Crystal & Symmetry & Case & Theory & Remark & Result & lab value \\
\hline
rhombohedral S$_{5}$SeZr$_{3}$ & R3 & -1% biaxial strain in the (0001) plane & HSE06+D3 & - & calculated smallest direct gap 2.068 eV; energy relative to the unstrained cell 2.455 meV/atom; mean in-plane stress, positive in tension -1.603 GPa & - \\
delafossite copper(I) aluminate & R-3m & +2% biaxial strain in the (10-10) plane & r2SCAN-L & - & calculated smallest direct gap 2.688 eV & - \\
rhombohedral GaIn$_{3}$P$_{4}$ & R3m & - & hybrid DFT (HSE06) & - & calculated smallest direct gap 1.285 eV & In0.75Ga0.25P (P63mc): band gap 1.6 eV (nanostructure, 10 K, photoluminescence assigned to band-to-band emission) \\
orthorhombic Cd$_{2}$HgMg$_{2}$Te$_{5}$ & Imm2 & -0.8% biaxial strain in the (100) plane & ωB97X & doubtful: the k-mesh, or the interpolation on it, may be too coarse & calculated smallest direct gap 6.150 eV & - \\
orthorhombic SrAl$_{2}$S$_{4}$ (strontium thioaluminate) & Cccm & on the lattice of SrAl2Se4 & hybrid DFT (HSE06) & - & calculated smallest direct gap 4.436 eV & - \\
tetragonal AgAlHg$_{2}$Se$_{4}$ & I-42m & - & GW (G0W0 from HSE06) & - & calculated smallest direct gap 1.151 eV & - \\
OsRuP4 & P2/m & on the lattice of OsRuAs4 & DFT (r2SCAN) & - & calculated smallest direct gap 0.967 eV & - \\
α-silver gallate & - & -3% biaxial strain in the (0001) plane & LAK & - & calculated smallest direct gap 2.256 eV & unstrained AgGaO2 (β, cristobalite structure, Pna21): band gap 2.18 eV \\